Computed values

Within vdW-DF3-opt1, P4SeS [P-1] is found to have a calculated E_gap of 0.30 eV.

Within HISS, BiOsBa2O6 [R-3] (at 6 GPa) (remark: not the ground state) is found to have a calculated E_gap of 2.59 eV.

Within B3PW91, PbCa3F8 [Pm-3m] is found to have a calculated E_gap of 6.87 eV.

Ca2ZnNi2 [C2/m] was studied in DFT-r2SCAN, where its calculated E_gap equals 0.00 eV.

VW3C2N2 [R-3m] was studied in HISS, where its calculated E_gap equals 0.00 eV.

Pb3GeSi10 [R3m] (on the lattice of Sn3GeSi10) was studied in DFT-HSE06, where its calculated E_gap equals 0.00 eV.

Within DFT-HSE06, HgGeF6 [R-3] is found to have a calculated E_gap of 4.88 eV.

MgLi2GeS2Se2 [C2] was studied in DFT-HSE06, where its calculated E_gap equals 3.24 eV.

Within DFT-HSE06, wurtzite MgTe [P63mc] is found to have a calculated E_gap of 3.31 eV. Experiment gives MgTe (P63mc) a band gap of 3.49 eV (β, wurtzite, direct).

PdLaSb [F-43m] was studied in DFT-r2SCAN, where its calculated E_gap equals 0.46 eV.

Within HSEsol, CdSnTe2 [P3m1] is found to have a calculated E_gap of 0.38 eV.

Ru2LaSi2N [I4/mmm] (+3% uniaxial strain along [110]) was studied in r2SCAN-L, where its calculated E_gap equals 0.00 eV.

Within DFT-HSE06, IrPS [P213] (+1.2% uniaxial strain along [001]) is found to have a calculated E_gap of 2.69 eV.

CrAu2O2 [P-3m1] (-0.5% biaxial strain in the (0001) plane) was studied in HISS, where its calculated E_gap equals 0.00 eV.

Pd5Fe [P-62m] was studied in DFT-r2SCAN, where its calculated E_gap equals 0.00 eV.

Within DFT-r2SCAN, WSc6O12 [R-3] is found to have a calculated E_gap of 3.63 eV.

Within DFT-HSE06, Zn5HgTe6 [P3m1] is found to have a calculated E_gap of 1.35 eV.

Within DFT (LDA), Sn2Ge2Se3Te [Pm] (+4.5% uniaxial strain along [010], other dimensions held) is found to have a calculated E_gap of 0.63 eV.

AgNaF2 [C2/m] was studied in GW (G₀W₀@PBEsol), where its calculated E_gap equals 4.02 eV.

Ir3Zn [Pmmm] was studied in rev-vdW-DF2, where its calculated E_gap equals 0.00 eV.

MgBeGe2P4 [I-4] was studied in optPBE-vdW, where its calculated E_gap equals 1.09 eV.

fluorite-type strontium chloride (-1.2% biaxial strain in the (111) plane) was studied in GW (G₀W₀@LDA), where its calculated E_gap equals 7.60 eV. Experimentally, unstrained SrCl2 (Fm-3m) has a band gap of 7.5 eV (Cl K and L2).

Hg4SiGe3Te4 [P3m1] (-2.25% biaxial strain in the (0001) plane) was studied in DFT-HSE06, where its calculated E_gap equals 0.00 eV.

Within WC, AlPt2Mo [P4/mmm] is found to have a calculated E_gap of 0.00 eV.

Within HSE12, Cu3Sn4 [C2/m] (+1.12% shear strain between [100] and [010]) is found to have a calculated E_gap of 0.00 eV.

Within DFT-PBEsol, Be3MgP2N6 [P1] is found to have a calculated E_gap of 4.63 eV.

Within HISS+SOC, GaIn4AsSb4 [Imm2] is found to have a calculated E_gap of 0.18 eV.

Within DFT-HSE06, Ba2NaKBr6 [R3] (+0.75% biaxial strain in the (0001) plane) is found to have a calculated E_gap of 5.64 eV.

Within DFT-HSE06, In5P2As2Sb [Cm] (+1.6% uniaxial strain along [100], other dimensions held) is found to have a calculated E_gap of 0.31 eV.

CrCo2In [Fm-3m] (on the lattice of TiCo2In) was studied in r2SCAN+rVV10, where its calculated E_gap equals 0.00 eV.

Ir2CuAl [Fm-3m] was studied in DFT-HSE06, where its calculated E_gap equals 0.00 eV.

AlMo2TaB8 [P6/mmm] was studied in HISS+SOC, where its calculated E_gap equals 0.00 eV.